compound; space group; functional; V/N [Å^3/atom]; measured
tetragonal Rh5 Ti4 Y1; P4/mmm, no. 123; r²SCAN; 15.8; -
orthorhombic Au5 In1 Pd6; Cmmm, no. 65; r²SCAN; 16.4; -
tetragonal Co2 Ga1 Ti1; P4/mmm, no. 123; r²SCAN; 12.3; Co2 Ga1 Ti1 (Fm-3m): volume 12.47 Å³/atom (diffraction)
monoclinic Au4 Ca5; P21/c, no. 14; r²SCAN; 26.2; volume 26.10 Å³/atom (diffraction)
tetragonal Al8 Hf2 Ni1; P4/mmm, no. 123; r²SCAN; 16.2; -
FrLi2H3; Cmcm; r²SCAN; 19.0; -
monoclinic Ga1 Pt2 Sn1 Sr1; P21/m, no. 11; r²SCAN; 21.7; -
tetragonal B2 La2 N2 Ni1 Rh1; P-4m2, no. 115; r²SCAN; 13.5; -
AcMgReO6; P312; r²SCAN; 13.9; -
Sr2CoCmO6; P-1; r2SCAN+U; 13.5; -
NaH2AsO4·H2O; P212121; r²SCAN; 10.1; NaAsH4O5 (P21/m): volume 10.66 Å³/atom (diffraction)
triclinic C4H16Mo4N2O14; P-1, no. 2; r2SCAN+U+rVV10; 9.8; -
triclinic C14H11ClN2OS; P-1, no. 2; r2SCAN+rVV10; 10.4; -
rhombohedral Pt5 Sn1; R32, no. 155; r²SCAN; 16.0; -
tetragonal Ag1 Pd3 Pt2; P4/mmm, no. 123; r²SCAN; 15.4; -
monoclinic Mo1 Na1 O5 Si1; C2/c, no. 15; r2SCAN+U; 11.9; -